DFT results

1. TaWS2Se2 (P-6m2), Br substituting for S, 1 in 8: RPBE electronic density of states near the Fermi level (within about 0.4 eV) 0.430 states/eV per atom
2. WGeSi (I4mm), neutral Si monovacancy (V_Si), 27-atom cell: PBEsol average displacement of first-nearest-neighbor atoms away from the defect site -0.016 Å, greatest distance moved by any host atom 0.217 Å
3. (001) AuNiSn surface (I4/mmm), 18.8 Å film: r2SCAN electron work function 4.53 eV
4. TiTaVMoSi8 (Pmm2): WC electronic density of states near the Fermi level (within about 0.4 eV) 0.479 states/eV per atom
5. Ge3Si (P3m1), (11-20) surface, 9.9 Å film, hydrogen-capped: LDA ionization potential 4.27 eV
6. GaAlN2 (P3m1): PBEsol lattice parameter a 3.149 Å, c 10.19 Å
7. (111) Cu3Au-type Ni3Mn surface, 4.0 Å film: PBEsol electronic density of states near the Fermi level (within about 0.2 eV) 1.219 states/eV per atom, spin polarization P close to the Fermi level -43.38 %, largest atomic spin magnetic moment 3.559 μ_B
8. Y2AlInN4 (Pmm2): PET-OMAD-S (machine-learned potential) atomic volume 12.4 A^3/atom
9. CoAl (P213), Al-site Si (Si_Al), 12.5% Si: LDA electronic density of states near the Fermi level (within about 0.4 eV) 0.882 states/eV per atom
10. B2 NiAl, Al-site Ga (Ga_Al), 6.25% Ga: r2SCAN electronic density of states near the Fermi level (within about 0.4 eV) 0.419 states/eV per atom
11. Sr2HfTiO6 (I4/m), Ti-site Nb (Nb_Ti), 1 in 4: PBEsol (remark: doubtful) net spin magnetic moment per cell 0.254 μ_B, largest atomic spin magnetic moment 0.037 μ_B
12. Zr6CoAlGa (P-6): PBEsol ρ_calc 6.710 g/cm³, nearest-neighbor distance averaged over all atoms 2.735 Å, lattice parameter a 7.807 Å, c 3.296 Å, average nearest-neighbor distance around Al (CN = 11) 3.001 Å, average nearest-neighbor distance around Ga (CN = 11) 2.980 Å
13. AuBr (P42/ncm), sheet, 2 layers: PBE+D3(BJ) electron affinity (EA) 3.62 eV
14. TiCo (Pm-3m), (110) surface, 10.4 Å film: LDA (remark: doubtful: it includes the strain energy of another functional's geometry) E_surf 2.06 J m-2
15. Sn2GeSi9 (P31m): PBEsol ΔH_f 0.10 eV atom⁻¹
16. CuAu-ordered GaP0.5As0.5 (P-4m2), neutral As-on-Ga antisite (As_Ga), 32-atom cell, from the pure elements: r2SCAN energy of formation 2.65 eV
17. (010) ordered Hf0.5Zr0.5O2 surface (Pc), 5.0 Å film: HSE06@PBE computed min. direct gap 5.329 eV
18. ordered Sr0.75Ca0.25Si2 (R32), neutral Si monovacancy (V_Si) (site 2 of 2), 24-atom cell, from the pure elements: r2SCAN energy of formation 1.06 eV
19. SnSSe (Cm), sheet, 1 layer: PBE+D3(BJ) (remark: doubtful) ionization potential 6.09 eV
20. GeBiSb3Te7 (P3m1): rVV10 lattice parameter a 4.398 Å, c 24.02 Å
21. LiCoPO4 (I-4): WC magnetic moment per atom 0.43 Bohr magnetons per atom; vs measured: LiCoPO4 (olivine, orthorhombic, Pnma): saturation moment per atom = 0.5143 μB (along b, pulsed-field magnetization)
22. ZnHgSSe (Pmm2), Se-site Cl (Cl_Se), under +3% of biaxial strain in the (001) plane ({001} on the underlying tetragonal axes), 12.5% Cl: r²SCAN+D3(BJ) computed largest energy gap near the Fermi level 0.613 eV, computed energy gap between occupied and unoccupied states 0.000 eV
23. Ag3Sn (P-6m2): r²SCAN+D3(BJ) electronic density of states near the Fermi level (within about 0.4 eV) 0.261 states/eV per atom
24. InSbSeTe2 (R3m), two-dimensional (2D) nanosheet, 1 layer: LDA (remark: doubtful) electron affinity (EA) 4.59 eV
25. Na6ZnSn2 (C2/m): PBEsol lattice parameter a 9.985 Å, length of lattice vector b 5.429 Å, c 9.232 Å, ρ_calc 2.955 g/cm³, nearest-neighbor distance averaged over all atoms 2.967 Å, cell angle beta (conventional cell) 98.18 degrees; vs measured: a = 10.077, b = 5.473, c = 9.316 Å (single crystal, 293 K, single-crystal X-ray diffraction, on the paper's own axes)
26. Cd5S2Se2Te (I-4m2): Stillinger-Weber (force field) (remark: without LO-TO splitting) maximum zone-center phonon frequency (no LO-TO splitting) 365 cm^-1
27. (11-20) 3R-AgAlO2 surface, 7.3 Å film: PBE nearest-neighbor distance averaged over all atoms 1.912 Å, slab thickness between the outermost nuclei 6.076 Å, minimum interatomic distance 1.786 Å
28. ZrTi2N3 (Immm), Ti-site Mn (Mn_Ti), 10% Mn: PBEsol electronic density of states near the Fermi level (within about 0.4 eV) 0.412 states/eV per atom, spin polarization P close to the Fermi level 1.61 %, net spin magnetic moment per cell 3.933 μ_B, largest atomic spin magnetic moment 3.584 μ_B
29. BiVC2 (P63mc), two-dimensional (2D) nanosheet, 1 layer: optB86b-vdW computed E_g 0.71 eV
30. Ga2AlPAs2 (P3m1), neutral Al monovacancy (V_Al), 24-atom cell, from the pure elements: PBEsol (remark: doubtful) energy of formation 3.53 eV
31. 6H-CdI2 (P-3m1), two-dimensional (2D) nanosheet, 2 layers: revPBE+D3(BJ) electron affinity (EA) 3.60 eV
32. MoO3 (P4/nmm): PBE (remark: doubtful) Voigt–Reuss–Hill shear modulus 54.09 GPa, Young's modulus (Voigt–Reuss–Hill average) 129.0 GPa, elastic stiffness c11 255.7 GPa, elastic stiffness c12 125.5 GPa, elastic stiffness c13 43.31 GPa, elastic stiffness c33 32.92 GPa